DFT results

| Formula | Space group | Case | Functional | Remark | Result | expt. |
|---|---|---|---|---|---|---|
| Pd4AuCuSn2 | Pmmm | - | PBEsol | - | average DOS within approximately ±0.2 eV of the Fermi level 0.579 states/eV per atom; G_H 36.29 GPa; modulus of elasticity (Hill average) 101.3 GPa; Poisson's ratio (Hill) 0.396; polycrystalline longitudinal sound velocity 4.166 km s⁻¹; polycrystalline transverse sound velocity 1.731 km s⁻¹ | - |
| Fe2Co3Ga | Cmmm | - | r²SCAN-L | - | average DOS within approximately ±0.2 eV of the Fermi level 0.311 states/eV per atom; spin polarization around the Fermi energy 15.99 %; largest on-site spin moment 2.841 μ_B | - |
| Ba2FeTaO6 | P4/mmm | -0.8% biaxial strain in the (001) plane | GAM | not the ground state | average DOS within approximately ±0.2 eV of the Fermi level 0.186 states/eV per atom; spin polarization around the Fermi energy -71.93 %; largest on-site spin moment 3.819 μ_B; E(ε) − E(0) 1.564 meV/atom; ⟨σ_∥⟩ (tension positive) -2.094 GPa | - |
| hexagonal InNi3 | - | spins alternating (0001) planes | r2SCAN | - | average DOS within approximately ±0.2 eV of the Fermi level 0.834 states/eV per atom; spin polarization around the Fermi energy -60.77 %; largest on-site spin moment 0.338 μ_B | - |
| monoclinic ordered SbGaSe1.5Te1.5 | P2/m, #10 | +3.6% shear strain between [010] and [100] | r²SCAN+D3(BJ) | - | average DOS within approximately ±0.2 eV of the Fermi level 0.329 states/eV per atom; E(ε) − E(0) 3.218 meV/atom; shear stress τ 1.034 GPa | - |
| tetragonal FeMn2Si | P4/mmm, #123 | - | LDA | - | average DOS within approximately ±0.2 eV of the Fermi level 0.885 states/eV per atom; Fermi-surface average of v_F 2.350 10⁵ m/s; spin polarization around the Fermi energy 19.77 %; largest on-site spin moment 1.760 μ_B; spin-orbit-induced magnetic anisotropy energy (positive for an easy axis) 0.015 meV/atom; magneto-crystalline anisotropy energy (MAE) per volume (positive values favour an easy axis) 0.212 MJ/m³ | - |
| hexagonal InPtZr | P-62m, #189 | - | AM05 | - | average DOS within approximately ±0.2 eV of the Fermi level 0.332 states/eV per atom | - |
| MnAu4CuGa2 | P4/mmm | on the lattice of MnRh4CuGa2 | LDA | - | average DOS within approximately ±0.2 eV of the Fermi level 0.381 states/eV per atom; spin polarization around the Fermi energy -19.83 %; largest on-site spin moment 2.999 μ_B | - |
| cubic CrRh3 | Pm-3m, #221 | +3.6% uniaxial strain along [111], other dimensions held | PBEsol | - | average DOS within approximately ±0.2 eV of the Fermi level 0.978 states/eV per atom; Fermi-surface average of v_F 4.678 10⁵ m/s; spin polarization around the Fermi energy 37.52 %; largest on-site spin moment 1.815 μ_B; E(ε) − E(0) 27.03 meV/atom; σ (uniaxial, tension positive) 17.67 GPa | - |
| rhombohedral Br6CaRh | R-3, #148 | - | optB86b-vdW | - | average DOS within approximately ±0.2 eV of the Fermi level 0.797 states/eV per atom | - |
| tetragonal B2CPt2Y | I4/mmm, #139 | +2% uniaxial strain along [001] | r2SCAN | - | average DOS within approximately ±0.2 eV of the Fermi level 0.351 states/eV per atom; E(ε) − E(0) 5.045 meV/atom; σ (uniaxial, tension positive) 6.296 GPa | - |
| rhombohedral Al3Hg2Rh | R-3m, #166 | at 10 GPa | SCAN+rVV10 | - | average DOS within approximately ±0.2 eV of the Fermi level 0.245 states/eV per atom | - |
| A15 V3Si | Pm-3n | - | vdW-DF2 | - | average DOS within approximately ±0.2 eV of the Fermi level 1.653 states/eV per atom | - |
| trigonal N2SeU2 | P-3m1, #164 | - | PBEsol+SOC | doubtful | average DOS within approximately ±0.2 eV of the Fermi level 1.652 states/eV per atom; largest on-site spin moment 0.974 μ_B; magnitude of the largest atomic orbital magnetic moment 1.563 μ_B | ordered moment = 2.3 μB (for U, 4 K, neutron diffraction) |
| cubic BiC2La6Sb | Fm-3m, #225 | - | HSE06 | - | average DOS within approximately ±0.2 eV of the Fermi level 0.595 states/eV per atom; G_H 43.39 GPa; modulus of elasticity (Hill average) 107.0 GPa; C11 141.0 GPa; C12 29.46 GPa; C44 36.66 GPa | - |
| tetragonal Cu3Ta2 | I4/mmm, #139 | - | BLYP | - | average DOS within approximately ±0.2 eV of the Fermi level 0.811 states/eV per atom | - |